rigid-ion Morse (force field) gives theta-Al2O3 (C2/m) a volume of 8.9 Å³ per atom. Experimentally, it has a volume of 9.37 Å³/atom (diffraction). PET-OMAD-S+D3(BJ) (machine-learned potential) gives InAlPAs (Pmm2) a volume of 23.4 Å³ per atom.